{"formula": "tetragonal HfMoSb", "sg": "I4/mmm", "xc": "r²SCAN", "cell parameter a [Å]": 4.369, "unit cell dimension c [Å]": 13.26}
{"formula": "tetragonal V8W", "sg": "I4/mmm", "xc": "HSE06", "remark": "doubtful: it includes the strain energy of another functional's geometry", "ΔEf [eV per atom]": -0.02}
{"formula": "cubic FeSeS (001) surface", "sg": "P2_13", "case": "5.5 Å film", "xc": "PBEsol", "E_vac − E_VBM [eV]": 4.86}
{"formula": "tetragonal Ta2Co", "sg": "I4/mcm", "xc": "BEEF-vdW", "electronic DOS in a window of about ±0.4 eV centered on the Fermi energy [states/eV per atom]": 0.951}
{"formula": "monoclinic SnTaO3 (100) surface", "sg": "C2", "case": "10.3 Å film", "xc": "r2SCAN+D3(BJ)-ATM", "electron affinity [eV]": 4.72}
{"formula": "monoclinic Ti2VN3 (010) surface", "sg": "P2_1/m", "case": "5.9 Å film", "xc": "PBEsol", "mean nearest-neighbour distance [Å]": 1.956, "vertical distance between the film's topmost and bottommost nuclei [Å]": 4.431, "shortest interatomic distance [Å]": 1.891}
{"formula": "monoclinic Ta6SbAs8P3", "sg": "Cm", "case": "far pair", "xc": "r2SCAN+SOC", "electronic DOS in a window of about ±0.4 eV centered on the Fermi energy [states/eV per atom]": 0.132}
{"formula": "TaCo2", "sg": "Fd-3m", "xc": "PBEsol", "cell parameter a [Å]": 6.644, "experiment": "a = 6.71 Å (diffraction)"}
{"formula": "monoclinic CoNi2Se4", "sg": "C2/m", "xc": "PET-MAD-S 1.6 (machine-learned potential)", "cell volume per atom [Å3/atom]": 16.3}
{"formula": "triclinic ReSTe", "sg": "P-1", "case": "isolated sheet, 2 layers", "xc": "rVV10", "energy of cleavage [J m-2]": 0.47}
{"formula": "FeNb2O6", "sg": "C2/m", "case": "(001) surface, 17.9 Å film", "xc": "HSE06", "maximum atom-resolved spin moment [μ_B]": 3.553}
{"formula": "rhombohedral Zn3Al3Ga2", "sg": "R-3m", "xc": "r2SCAN+D3(BJ)", "electronic DOS in a window of about ±0.4 eV centered on the Fermi energy [states/eV per atom]": 0.300}
{"formula": "YBO2Se", "sg": "Cmc21", "case": "(100) surface, 11.2 Å film", "xc": "revTPSS", "calculated bandgap [eV]": 2.84, "experiment": "bulk YBO2Se (Cmc21): band gap = 3.45 eV (optical)"}
{"formula": "tetragonal Pt3NiAl4", "sg": "P4/mmm", "xc": "GAM", "electronic DOS in a window of about ±0.4 eV centered on the Fermi energy [states/eV per atom]": 0.402}
{"formula": "rhombohedral Hf3ZrN3 (11-20) surface", "sg": "R3m", "case": "4.8 Å film", "xc": "HSE12s", "remark": "doubtful: the average over energy may be far from the value at the Fermi level itself, and can even change the other way", "electronic DOS in a window of about ±0.2 eV centered on the Fermi energy [states/eV per atom]": 0.475}
{"formula": "monoclinic CuGaOS (001) surface", "sg": "P2_1/c", "case": "5.9 Å film", "xc": "r2SCAN+SOC", "E_vac − E_VBM [eV]": 5.88}
{"formula": "Sc3As2S", "case": "(10-10) slab, about 10 Å thick ({211} on the underlying cubic axes), with In for the outermost Sc", "xc": "r²SCAN", "electronic DOS in a window of about ±0.2 eV centered on the Fermi energy [states/eV per atom]": 0.170}
{"formula": "orthorhombic Pt5Al3", "sg": "Pbam", "case": "Tl-on-Al substitution (Tl_Al) (next to 2 Al and 10 Pt), 1 in 12", "xc": "MACE-MPA-0 (machine-learned potential)", "substitutional energy [eV]": 2.71}
{"formula": "alpha-cristobalite GeO2", "sg": "P41212", "case": "Rh substituting for Ge, 1 in 8", "xc": "PBEsol+SOC", "total spin magnetic moment of the cell [μ_B]": 0.960, "maximum atom-resolved spin moment [μ_B]": 0.564, "maximum absolute site-resolved orbital moment m_orb [μ_B]": 0.018}
{"formula": "Rb2ThSnS4", "sg": "P2/m", "case": "neutral Sn vacancy, 32-atom cell, from the pure elements", "xc": "PBEsol", "energy of formation [eV]": 2.05}
{"formula": "orthorhombic ordered ScPd4ZnIn0.5Ga1.5", "sg": "Immm", "xc": "r²SCAN", "crystal density [g/cm³]": 9.332, "mean nearest-neighbour distance [Å]": 2.668, "cell parameter a [Å]": 6.221, "lattice parameter b [Å]": 6.404, "unit cell dimension c [Å]": 12.47, "average nearest-neighbor distance around Ga (CN = 8) [Å]": 2.692}
{"formula": "rhombohedral NiAgCu4Al2", "sg": "R3m", "case": "neutral antisite Al on the Ag sublattice (Al_Ag), 32-atom cell", "xc": "r2SCAN+rVV10", "electronic DOS in a window of about ±0.4 eV centered on the Fermi energy [states/eV per atom]": 0.297}
{"formula": "Mn6CoPt", "sg": "P4/mmm", "case": "Ir substituting for Co, 1 in 4", "xc": "PBEsol+DMFT", "largest local d moment surviving at long times in the paramagnet [μ_B]": 2.026, "largest instantaneous d-electron local moment [μ_B]": 2.756}
{"formula": "ordered W0.5Mo0.5Se0.5Te1.5", "case": "S-on-Te substitution (S_Te) (site 1 of 3) in a sheet, 1 in 18", "xc": "HISS+SOC", "remark": "doubtful", "E_vac − E_VBM [eV]": 5.22}
{"formula": "orthorhombic Pb3Ti2SnO9", "sg": "Pmm2", "xc": "HSEsol", "calculated largest eigenvalue gap in the neighborhood of the Fermi level [eV]": 3.166, "calculated energy of the lowest unoccupied state relative to the highest occupied state [eV]": 3.166}
{"formula": "orthorhombic MoPt2Si2Ge (010) surface", "sg": "Pmc2_1", "case": "9.3 Å film", "xc": "TM", "electronic DOS in a window of about ±0.2 eV centered on the Fermi energy [states/eV per atom]": 0.537}
{"formula": "Ru3RhPt", "sg": "P3m1", "case": "Ga substituting for Pt (next to 6 Pt, 3 Rh and 3 Ru), 25% Ga", "xc": "HSE06", "electronic DOS in a window of about ±0.4 eV centered on the Fermi energy [states/eV per atom]": 0.747}
{"formula": "Y2CoPtC", "sg": "P4/mmm", "case": "Zn substituting for Co, 1 in 6", "xc": "optB86b-vdW", "electronic DOS in a window of about ±0.4 eV centered on the Fermi energy [states/eV per atom]": 0.506}
{"formula": "orthorhombic Ba3Cu2O5", "sg": "Immm", "xc": "PBEsol", "softest optical mode frequency at q = 0 (negative if unstable) [cm-1]": 69.35}
{"formula": "tetragonal FeRh5Ga4", "sg": "P4/mmm", "xc": "HSE06", "calculated bandgap [eV]": 0.00}
{"formula": "tetragonal YAlGe", "sg": "I4/mmm", "case": "neutral Al vacancy (V_Al), 30-atom cell, from the pure elements", "xc": "HSE06", "remark": "doubtful: it includes the strain energy of another functional's geometry", "energy of formation [eV]": 0.28}
{"formula": "orthorhombic CoCrFeO4", "sg": "Imma", "case": "neutral interstitial O (O_i), 28-atom cell", "xc": "PBEsol", "remark": "not the ground state", "electronic DOS in a window of about ±0.4 eV centered on the Fermi energy [states/eV per atom]": 0.547, "near-EF spin polarization [%]": -50.87, "total spin magnetic moment of the cell [μ_B]": 28, "maximum atom-resolved spin moment [μ_B]": 3.312}